Computed values

- Bi$_2$In$_2$Pd$_3$Co$_3$ (space group #25): PET-OMat-S (machine-learned potential) V/N 18.7 A^3/atom
- SnSi$_6$C$_7$ (space group #119), (001) biaxial strain, ε = +1%: DFT (PBE) V/N 11.4 A^3/atom
- BiMnMg (space group #216): DFT (r2SCAN) V/N 24.6 A^3/atom
- titanium orthosilicate (space group #109), under an applied pressure of 3 GPa: DFT (PBE) V/N 9.2 A^3/atom
- RuTiLa$_2$O$_6$ (space group #123), under an applied pressure of 6 GPa: DFT (r2SCAN) V/N 12.0 A^3/atom
- Sr2TiSnO6 (space group I4/m): DFT (LDA) V/N 12.2 A^3/atom
- CV$_2$ (space group #164), (0001) biaxial strain, ε = +2.25%: MACE-MPA-0 (machine-learned potential) V/N 11.2 A^3/atom [measured: unstrained CV2 (Pbcn): volume 10.99 Å³/atom (diffraction)]
- Ga$_3$PAsSb (space group #8): MACE-MPA-0 (machine-learned potential) V/N 24.4 A^3/atom
- Bi2Sb2S3Te3 (space group R3m), +1% biaxial strain in the (001) plane: PBE+D3(BJ) V/N 28.4 A^3/atom
- WGa$_3$In$_3$O$_{12}$ (space group #146): revTPSS V/N 11.5 A^3/atom
- L12 scandium trialuminide (space group #221): vdW-DF-cx V/N 17.2 A^3/atom
- Ba3CaBr8 (space group Pm-3m): DFT (PBE) V/N 37.0 A^3/atom
- ordered GaP$_{0.25}$As$_{0.75}$ (space group #156): PBE+D4 V/N 22.2 A^3/atom
- Al$_3$PdLa (space group #107): rev-vdW-DF2 V/N 20.4 A^3/atom
- Nb$_2$InCsO$_7$ (space group #123): DFT (PBEsol) V/N 15.0 A^3/atom
- HfV2WN4 (space group P3m1), at 4.5 GPa: DFT (PBE) V/N 9.7 A^3/atom
- dipotassium sodium hexafluoroaluminate (space group #225), (110) biaxial strain, ε = +1%: PET-OMat-S (machine-learned potential) V/N 14.3 A^3/atom [measured: unstrained K2NaAlF6 (Fm-3m): volume 13.36 Å³/atom (diffraction)]
- ordered Cd$_{0.5}$Zn$_{0.5}$Se (space group #186), (0001) biaxial strain, ε = -1.5%: DFT (PBEsol) V/N 24.8 A^3/atom
- hexagonal close-packed nickel: EAM (force field) V/N 11.0 A^3/atom [measured: Ni (Fm-3m): volume 10.94 Å³/atom (diffraction)]
- AlInSc$_3$N$_5$ (space group #107): PET-MAD-S 1.6+D3(BJ) (machine-learned potential) V/N 10.9 A^3/atom
- GaB$_5$N$_5$P (space group #8): PBE+D3(BJ) V/N 12.0 A^3/atom
- V$_2$MnAuO$_7$ (space group #5): PET-OMat-S (machine-learned potential) V/N 13.7 A^3/atom
- titanium monofluoride (space group #131), under an applied pressure of 10 GPa: MACE-MPA-0 (machine-learned potential) (remark: doubtful: it relaxed to a cell whose proportions differ from the given one's by over 8%) V/N 12.1 A^3/atom
- platinum(IV) sulfide (space group #164), +2% axial strain in the [1-100] direction: MACE-MPA-0+D3(BJ) (machine-learned potential) (remark: doubtful: it relaxed to a cell whose proportions differ from the given one's by over 8%) V/N 18.3 A^3/atom [measured: unstrained PtS2 (P-3m1): volume 18.26 Å³/atom (diffraction)]
- AgSbSe2 (space group P3m1), at 6 GPa: DFT (PBEsol) V/N 25.7 A^3/atom
- NbNBr (space group #65): DFT (PBE) V/N 17.5 A^3/atom
- A-type yttria (space group #164), (10-10) biaxial strain, ε = -1%: CHGNet 0.3.0 (machine-learned potential) V/N 13.8 A^3/atom [measured: unstrained Y2O3 (Ia-3): volume 14.89 Å³/atom (diffraction)]
- Ti$_6$HfC$_7$ (space group #166), under an applied pressure of 12 GPa: DFT (PBE) V/N 10.1 A^3/atom
- B1 indium(III) nitride: DFT (PBE) V/N 13.0 A^3/atom [measured: InN (P63mc): volume 15.39 Å³/atom (diffraction)]
- zirconium mononitride (space group #187): DFT (PBE) V/N 12.6 A^3/atom [measured: ZrN (Fm-3m): volume 11.99 Å³/atom (diffraction)]
- AlBNP (space group P-6m2), +0.75% biaxial strain in the (0001) plane: PBE+D3(BJ) V/N 14.2 A^3/atom
- L12 Ni$_3$Cu: EAM (force field) V/N 11.1 A^3/atom